Computed values

According to HSE, rhombohedral MoSeTe [R3m, rhombohedral] ((0001) biaxial strain, ε = -3%) has a calculated electronic band gap of 1.24 eV. At the GGA-PBEsol level, rhombohedral ZrNbC [R3m, rhombohedral] shows a mass density of 7.150 g/cm3, an average distance from each atom to its closest neighbor of 2.204 Å, an a-axis length of 3.211 Å, a lattice constant c of 15.30 Å and a Zr-site bond length averaged over the 3 nearest neighbours of 2.279 Å. According to PET-OMat-S (machine-learned potential), hexagonal TiTaInC [P63mc, hexagonal] (remark: without LO-TO splitting) has a highest-frequency Γ mode without LO–TO splitting of 655 cm-1. According to r2SCAN+rVV10, tetragonal MgTaCo2 [P4/mmm, tetragonal] ((001) biaxial strain, ε = +1.6%) has a net magnetic moment μ of 0.33 μB per atom. At the GGA-PBEsol level, monoclinic ordered Sn0.25Si0.75 [Cm, monoclinic] ((001) biaxial strain, ε = +3%) shows a volume per atom of 24.1 Å3/atom. At the r2SCAN+D3(BJ) level, 3R-NbSe2 [R3m, rhombohedral] (-1.5% axial strain along [11-20] at fixed cross-section) (remark: without LO-TO splitting) shows a highest-frequency Γ mode without LO–TO splitting of 289 cm-1. At the r²SCAN level, trigonal Mn2CoPt9 [P-3m1, trigonal] (remark: not the ground state) shows a DOS within ~0.4 eV of EF of 0.757 states/eV per atom, a spin polarisation near the Fermi level of -4.35 %, a Voigt–Reuss–Hill shear modulus of 86.75 GPa, an aggregate Young's modulus Y (VRH) of 231.4 GPa, an elastic stiffness coefficient c11 of 374.2 GPa and an elastic stiffness coefficient c12 of 169.8 GPa. In the lab, SnF4 (I4/mmm) shows a volume of 13.01 Å³/atom (diffraction). According to HSE06+D3, cubic SnF4 [I-43m, cubic] (remark: doubtful: two programs disagree under rVV10) has a volume per atom of 13.8 Å3/atom. At the HSE level, orthorhombic InGa2N3 [Imm2, orthorhombic] (under 7.5 GPa pressure) shows a calculated electronic band gap of 2.11 eV. At the N12 level, rhombohedral AlRhF6 [R-3, rhombohedral] shows a calculated direct gap Eg,dir of 1.899 eV. At the PET-OMat-S (machine-learned potential) level, Pb2CdSnS4 [R3m] shows a formation energy of -0.50 eV per atom. According to evGW0@r2SCAN, monoclinic Sr2CaPbTe4 [P2/m, monoclinic] (+1% axial strain in the [001] direction) has a calculated direct gap Eg,dir of 3.152 eV. According to r²SCAN, orthorhombic Li4CuNBrCl [Imm2, orthorhombic] ((010) biaxial strain, ε = -0.5%) has a low-frequency dielectric constant of 9.0. At the CAM-B3LYP level, HfSnSSe3 [P3m1] shows a calculated direct gap Eg,dir of 4.491 eV. At the PET-OMAD-S (machine-learned potential) level, cassiterite (SnO2) ((110) biaxial strain, ε = +1.2%) shows a strain energy Es of 5.119 meV atom⁻¹ and a mean biaxial stress (tension positive) of 5.484 GPa. According to PET-OMAD-S (machine-learned potential), orthorhombic In3Ga3SbAs5 [Pmm2, orthorhombic] (remark: without LO-TO splitting) has a highest-frequency Γ mode without LO–TO splitting of 235 cm-1. At the GGA-PBEsol level, orthorhombic TiWRuAl3 [Amm2, orthorhombic] shows a bulk elastic modulus of 173 GPa. At the r²SCAN level, tetragonal CsRbK4Te2H2 [I4/mmm, tetragonal] (-3% axial strain in the [110] direction) shows a strain energy Es of 2.812 meV atom⁻¹ and a uniaxial stress σ (positive in tension) of -0.911 GPa. When Ga0.25In0.75As (alloy, F-43m) at ambient pressure is measured, the band gap is 0.57 eV (13 K, photoluminescence). At the r2SCAN-L level, monoclinic ordered Ga0.25In0.75As [P2/m, monoclinic] (under 1.5 GPa pressure) shows a calculated electronic band gap of 0.00 eV. According to r2SCAN+D3(BJ), monoclinic GaAl3InBAs6 [Cm, monoclinic] has a hole effective mass (harmonic mean over directions) of 0.256 m_e and a formation energy referenced to the Cm phases of GaAl4BAs6 and GaIn4BAs6 of 19.11 meV atom⁻¹. At the HSE level, TiCuGeSi [P4/nmm] shows an elastic stiffness coefficient c33 of 209.2 GPa, an elastic stiffness coefficient c44 of 104.5 GPa, a Voigt-Reuss-Hill Poisson ratio ν_VRH of 0.232, a polycrystalline longitudinal sound velocity of 6.392 km s⁻¹, a transverse acoustic velocity vT in polycrystalline form of 3.776 km s⁻¹ and a Debye temperature ΘD from the average sound velocity of 513.6 K. At the PET-OMat-S (machine-learned potential) level, CaLaRuNi [Amm2] shows a formation energy of -0.11 eV per atom. At the GGA-PBEsol level, KAlS2 [I-42d] shows a low-frequency dielectric constant of 8.7. According to GGA-PBEsol, monoclinic SrCaGe2Se4 [P2/m, monoclinic] (+2.4% equibiaxial strain in (001), other strain components zero) (remark: doubtful) has a mean high-frequency relative permittivity of 10.39 and a zero-frequency electronic refractive index (directional average) of 3.224.